First-principles data

According to Stillinger-Weber (force field), CdHgSe$_2$ (space group P3m1) (uniaxial strain ε = -0.75% along [1$\bar{1}$00]) has an atomic volume of 27.8 Å3/atom.

According to EAM (force field), WMo$_3$ (space group C2/m) (R$\bar{3}$m site ordering) has an atomic volume of 15.8 Å3/atom.

According to MACE-MPA-0 (machine-learned potential), YTaCu2Si4 (space group P4mm) (+1.6% biaxial strain in the (110) plane) has an atomic volume of 16.2 Å3/atom.

At the SevenNet-0+D3(BJ) (machine-learned potential) level, MoSSe (space group P$\bar{6}$m2) shows an atomic volume of 18.6 Å3/atom.

At the DFT (PBEsol) level, PbSrZr2O6 (space group Fm-3m) shows an atomic volume of 14.1 Å3/atom.

At the DFT-LDA level, strontium acetylide-II (space group C2/c) (uniaxial strain ε = -1% along [001]) shows an atomic volume of 18.0 Å3/atom. Experimentally, unstrained SrC2 (C2/c) has a volume of 19.25 Å³/atom (diffraction).

At the r2SCAN meta-GGA level, fcc iridium (space group Fm$\bar{3}$m) shows an atomic volume of 14.3 Å3/atom. In the lab, it shows a volume of 14.15 Å³/atom (diffraction).

At the DFT (PBEsol) level, chalcopyrite copper gallium ditelluride shows an atomic volume of 26.8 Å3/atom.